{"compound": "an isolated pair of neutral Ne and Si atoms", "system": "lowest electronic state found, relative to the separate atoms", "method": "scalar-relativistic LDA", "remark": "not checked against measurements", "E_int at R = 2.4 Å [eV]": -0.055, "E_int at R = 2.6 Å [eV]": -0.080, "E_int at R = 2.8 Å [eV]": -0.075}
{"compound": "B and Y co-doped wurtzite AlN (4.17% and 4.17% of cation sites, respectively)", "system": "stress-free, one quasi-random Al44B2Y2N48 cell", "method": "r²SCAN", "remark": "the same calculation in r2SCAN+rVV10 missed its lab check", "kt2 (electromechanical coupling) [%]": 6.6}
{"compound": "Hf₀.₅Zr₀.₅O₂:(Y,Ta) in the polar Pca2₁ phase, on 6.25% and 6.25% of cation sites respectively", "system": "(001) film at -2% biaxial strain, one quasi-random Hf14Zr14Y2Ta2O64 cell, single domain, axis 1 the long one and 3 along the polarization as counted from fluorite", "method": "GGA-PBEsol", "remark": "not checked against measurements", "stiffness tensor element c11 [GPa]": 436, "stiffness tensor element c22 [GPa]": 392, "stiffness tensor element c33 [GPa]": 401, "stiffness tensor element c23 [GPa]": 148, "stiffness tensor element c13 [GPa]": 142, "stiffness tensor element c12 [GPa]": 195}
{"compound": "amorphous SiO₂ with one OH group per six Si atoms (Si₃₆O₇₅H₆ model)", "system": "one H2O molecule, at one cell's bottleneck, in a ring of 7 Si and 7 O atoms, centred 1.8 Å from the nearest atom of the undisturbed glass, closest contact H to O 1.76 Å, at the transition state", "method": "r²SCAN+rVV10", "remark": "the glass is a bond-switching model; a lower path may be missing", "molecular Bader charge [e]": -0.03, "largest bond distance within the molecule [Å]": 0.982, "maximum host-atom displacement [Å]": 0.54, "glass strain energy [eV]": 1.81}
{"compound": "the gas-phase reaction Al(CH3)3 + cyclo[NHSiH2NHSiH2] → Al(NHSiH2NHSiH2CH3)(CH3)2", "system": "second reactant: a molecular model of a silazane ring of two Si; surface modeled: silicon nitride", "method": "r²SCAN-D4//ωB97X-D3(BJ)", "remark": "not checked against measurements; a structure keeps a stray imaginary mode", "ΔH‡ (298 K, singlet path, vs. separated reactants) [kJ mol⁻¹]": -40.4}
{"compound": "EtOH adsorbed on Ge(100)-(2×1), with one H on each dimer atom", "system": "coverage 0.78 per nm², intact", "method": "RPBE-D3//r²SCAN+rVV10", "remark": "not checked against measurements", "adsorption energy (negative if bound) [eV]": -0.29}
{"compound": "short-circuited Mo(111)/Pca2_1-Hf₀.₅Zr₀.₅O₂(001)/Mo(111) heterostructure", "system": "8 cation planes thick, ordered alloy, bcc Mo strained to fit the film, abrupt single-domain model, polarization counted from cubic fluorite", "method": "LDA on r²SCAN+rVV10 geometries", "remark": "not checked against measurements; the electrode is strained by up to 6.3%; an electrode reconstructed", "electric field in the film perpendicular to the interfaces (positive in the polarisation direction) [MV/cm]": 4.1}
{"compound": "O₂ as a molecular interstitial in an amorphous InGaZnO₄ matrix", "system": "at a site beside a void where it rests at charge 0 as a triplet O2 molecule, with O bonded to no metal, and O bonded to no metal", "method": "HSE", "remark": "a learned potential made the glass; not checked against measurements, and a related check on crystals missed; one site in one model", "(0/2-) transition level below the conduction band [eV]": 0.60, "(0/-) acceptor level below the conduction band [eV]": 1.06, "(-/2-) double acceptor level below the conduction band [eV]": 0.14}
{"compound": "isolated system of one neutral beryllium atom and one neutral argon atom", "system": "lowest electronic state found, head-on collision, by centre-of-mass energy", "method": "scalar-relativistic MP2", "remark": "not checked against measurements", "internuclear separation at closest approach for E = 1000 eV [Å]": 0.2717, "internuclear separation at closest approach for E = 3000 eV [Å]": 0.1473}
{"compound": "amorphous Si3N4 with 4.3 NH2 and 4.3 NH per nm²", "system": "reaction Mo(MeCp)(CO)2(NO) → Mo(MeCp)(CO)(NO)* + CO (Mo(MeCp)(CO)2(NO) = dicarbonyl(methylcyclopentadienyl)(nitrosyl)molybdenum) at a full inhibitor layer of acetic acid (bound by AcOH + NH2* → C2H3O2* + NH3; 4.3 per nm²), 1.16 nm² cell", "method": "r²SCAN+rVV10", "remark": "not checked against measurements; an unconfirmed saddle; its edge-sharing tetrahedra may be unusually reactive; one patch of a glass that a learned potential made; the slab has a lower form", "transition-state energy relative to the separated reactants [eV]": 1.73, "surface reaction barrier starting from the adsorbed state [eV]": 2.61, "ΔE‡ shift of the TS level by the inhibitor (inhibited − uninhibited, best site on each) [eV]": 1.33}
{"compound": "atomic Ir adsorbed on Ir(211) precovered with 16.4 B per nm²", "system": "1.09 nm² cell", "method": "r²SCAN+rVV10//rev-vdW-DF2", "remark": "the same calculation in rev-vdW-DF2 missed its lab check on clean surfaces; the surface itself rearranges; an adsorbed state may be short-lived", "formation energy referenced to solid Ir [eV]": -0.19, "change in E_ads with respect to the pristine surface (positive = less strongly bound) [eV]": -0.70}
{"compound": "Al-doped rutile TiO₂ with 2 Al replacing Ti and 1 O vacancy per 16 formula units", "system": "lowest arrangement found, (100) film at 0% biaxial strain, space group Cm, the ideal rutile cell's axes", "method": "GGA-PBEsol", "remark": "not checked against measurements; functionals give different space groups; undoped rutile TiO2 comes out much too soft; includes local shifts around the defects", "average polar displacement of Ti along a [Å]": 0.036, "avg. Ti polar shift ∥ b [Å]": 0.036, "c component of the average Ti polar displacement [Å]": 0.035, "ionic polarization calculated from formal charges [μC/cm2]": 10.4}
{"compound": "bare Rh(111) slab", "system": "surface Rh atom (bonded to 9 Rh, and to Cl and Ta of the adsorbate; 0.2 Å above the adsorbate-free surface's top heavy atom; one of 2 alike) beside intact adsorbed TaCl5, coverage 1.01 per nm²", "method": "RPBE ΔSCF on r²SCAN+rVV10 geometries", "remark": "its lab check passed, but had no case like this", "Rh 3d5/2 XPS peak position on a Fermi-referenced binding-energy scale calibrated with one measured line [eV]": 307.01, "XPS chemical shift of Rh 3d5/2 from the substrate component [eV]": -0.21}
{"compound": "α-cristobalite SiO₂(101) surface with 4.9 single silanol groups per nm²", "system": "C atom (bonded to H and 3 C; one of 3 alike) of intact adsorbed Al(iBu)3, coverage 0.61 per nm²", "method": "r²SCAN+rVV10", "bond distance R(C–H) [Å]": 1.10, "lower end of the C–C bond-length range [Å]": 1.53, "d_max(C–C) [Å]": 1.54, "height above the topmost non-hydrogen atom of the adsorbate-free surface [Å]": 3.0}
{"compound": "gas-phase dissociative ionization e⁻ + BCl2(NHMe) → BCl(NHMe) + Cl⁺ + 2 e⁻", "method": "B2GP-PLYP-D3(BJ)//ωB97X-D3(BJ)", "remark": "not checked against measurements", "thermodynamic threshold (T = 0 K) [eV]": 18.00}
{"compound": "hexagonal Al₀.₆₇Sc₀.₃₃N (layered, basal planes fixed flat) with site occupancies of 2.08% Be (cation) and 2.08% O (anion)", "system": "stress-free, one quasi-random Al31Sc16BeN47O cell", "method": "r²SCAN+rVV10", "mean net Bader charge of Al [e]": 2.51, "mean net Bader charge of Sc [e]": 1.88, "mean net Bader charge of Be [e]": 1.74, "mean net Bader charge of N [e]": -2.30, "mean net Bader charge of O [e]": -1.51}
{"compound": "gas-phase reaction [InI3]2 → 2 InI3", "method": "r²SCAN-D4//PBE0-D3(BJ)", "enthalpy of dissociation at 298 K [kJ mol⁻¹]": 92.8}
{"compound": "corundum (alumina)", "system": "vacancy–carbon complex (VAl–CAl), charge +2, spin 2, about C1 symmetry, nucleus: O with 4 Al at 1.87 to 1.99 Å, 6.24 Å from the atom with the most spin", "method": "HSE", "remark": "the ground state is unsure", "p-orbital spin population in the atom's PAW sphere [electrons]": 0.117}
{"compound": "amorphous In-Ga-Zn oxide (In:Ga:Zn = 2:1:1)", "system": "Ga atom (bonded to 4 O at 1.83 to 1.88 Å), defect-free, quenched sample 6", "method": "r²SCAN with semicore states", "remark": "such values missed their lab check; a learned potential made the glass", "⁷¹Ga quadrupole coupling C_Q (eQV_zz/h) [MHz]": 20.5}
{"compound": "Cu substituting for Al at the metastable form of the coincidence interface of Al-terminated θ-CuAl2(001) with Ta-terminated WC-type TaN(0001)", "system": "one antisite atom per 1.08 nm², matched at 3:15 surface cells, rotated by 15°, TaN strained by 0.1% and -3.7%", "method": "GGA-PBEsol", "remark": "the same calculation in r2SCAN missed its lab check; an idealized interface, with no sites tried inside the TaN; the clean interface may be only metastable; the conductor would break within itself first; the fracture surfaces are metastable", "work-of-separation change per antisite atom, Rice–Wang, CuAl₂ fracture surface (embrittling if negative) [eV]": -0.78}
{"compound": "aqueous-phase Ga–N bond scission by HF + H₃O⁺ in the GaN model cluster Ga(OH)₂(H₂O)-NHGa(OH)₂(H₂O)", "system": "3 further explicit waters, etchant at 1 mol/L, its parts already together, a path on which the metal first binds the new group", "method": "PBE0-D3(BJ)/SMD//B3LYP-D4", "remark": "this method missed its lab check; includes the metal's uptake of water; the metal may hold too few waters; forms with a further bridge, which can be much lower, were left out", "Gibbs free energy of the reactant complex relative to the separated reactants at 25 °C [kJ mol⁻¹]": -42.7, "free energy of the Ga–F bond-forming transition state TS1 relative to the isolated reactants at 25 °C [kJ mol⁻¹]": -13.1, "relative Gibbs energy ΔG of the intermediate (bond uncleaved, incoming non-water group bound to the metal, 25 °C, separated reactants as zero) [kJ mol⁻¹]": -58.5, "Gibbs energy at 25 °C of the second transition state, where the gallium–nitrogen bond breaks, referenced to infinitely separated reactants [kJ mol⁻¹]": 14.9, "Gibbs free energy of the product complex relative to the separated reactants at 25 °C [kJ mol⁻¹]": -76.5}
{"compound": "HfSiO4", "space_group": "I41/amd", "system": "Sn on Hf's site, charge -2, atom: Si with 4 O at 1.60 to 1.64 Å, 3.0 Å from the defect", "method": "HSE06 ΔSCF on r²SCAN geometries", "remark": "such values missed their lab check; the frozen core may make Si's shifts 10 to 20% too large", "Si 2p binding energy shift with respect to the pristine bulk [eV]": -0.90}
{"compound": "NiAl(110) with 1.1 Cl per nm² on its terrace", "system": "etch step *Ni + *Cl → NiCl(g) (the Ni is an adatom, and takes Cl from the terrace), 0.92 nm² cell", "method": "r²SCAN+rVV10", "remark": "not checked against measurements; the open-shell product is less sure", "desorption energy of the volatile product [eV]": 3.57}
{"compound": "wurtzite Al₀.₈₃Sc₀.₁₇N containing 4.17 at.% indium relative to total cations", "system": "stress-free, one quasi-random Al38Sc8In2N48 cell, lowest unconstrained path found for polarization reversal in 48 formula units", "method": "r²SCAN", "remark": "not checked against measurements", "energy barrier for polarization reversal [meV per formula unit]": 76.0}
{"compound": "initially clean Cu(110) after adsorption of 1.4 N atoms per nm²", "system": "0.72 nm² cell", "method": "r²SCAN+rVV10", "number of severed backbonds in the slab cell": 0.0}
{"compound": "amorphous HfO2", "system": "reaction Hf-O + H2 → Hf-H + H-O of one molecule with one Hf-O bond, at one 1.91 Å bond picked for a low product, with the attacked Hf bonded to 6 O, and the leaving O to 2 Hf at an angle of 140° to the bond", "method": "r²SCAN+rVV10", "remark": "a learned potential made the glass; other bonds change too; the attacked bond doesn't fully break", "zero-point energy correction to the transition-state energy relative to the free gas and the empty glass [eV]": 0.14}
{"compound": "bare (111)-oriented Cu₂O surface", "system": "ordered monolayer of the phosphonic acid C18H39O3P (R-PO(OH)2 → RPO3H* + H*, R = octadecyl, H* on a surface anion), 4.84 molecules per nm², 3 per cell", "method": "BEEF-vdW on rev-vdW-DF2 geometries", "remark": "this kind of calculation missed its lab check; such changes were mostly too negative; a non-stoichiometric surface may be more stable; not every molecule is bonded to the surface; protons moved, so the layer isn't quite the equation's product; includes a rearrangement of the surface", "WF shift vs. uncoated substrate (flat-band vacuum-level step) [eV]": -1.02}
{"compound": "Br⁻ + NiBr⁺ ion-pair channel of gas-phase NiBr₂ under electron impact", "method": "r²SCAN-D4//ωB97X-D3(BJ)", "remark": "not checked against measurements; a ground state's spin is unsure", "thermodynamic threshold (T = 0 K) [eV]": 8.94}
{"compound": "intermediate in the gas-phase ligand metathesis TaI₅ + BH₃ → TaHI₄ + BH₂I", "system": "singlet, with both the old and the new bonds", "method": "r²SCAN-D4//ωB97X-D3(BJ)", "remark": "not checked against measurements", "enthalpy relative to the separated reactants at 298 K [kJ mol⁻¹]": -83.4}
{"compound": "InAs (F-43m) with Si on 1.56% of the In sites (2.8×10²⁰ cm⁻³)", "system": "periodic array of neutral dopants, at the undoped r2SCAN+rVV10 lattice, no spin-orbit coupling", "method": "TASK on r²SCAN geometries", "remark": "the same calculation in HSE06 missed its lab check", "calculated ΔEg on doping (host-like band edges) [eV]": -0.052}
{"compound": "gaseous bis(cyclopentadienyl)osmium (OsCp2)", "system": "C atom (bonded to H, 2 C and Os; one of 10 alike), isolated molecule", "method": "r²SCAN on r²SCAN+rVV10 geometries", "atoms-in-molecules (AIM) charge on C in the ground state [e]": -0.20, "Bader charge of C with the core hole (hole charge included) [e]": -1.20}
{"compound": "iridium monosilicide", "space_group": "Pnma, No. 62", "system": "(101) slab, outer planes as cut: Si/Si/Si/Ir2 at depths of 0.0/1.0/1.5/1.7 Å, axes: 5.6 × 3.3 × 6.3 Å", "method": "r²SCAN+rVV10//rev-vdW-DF2", "remark": "not checked against measurements", "WF [eV]": 5.11, "expt.": "IrSi (Pnma): work function = 5.08 eV (photoemission in UHV)"}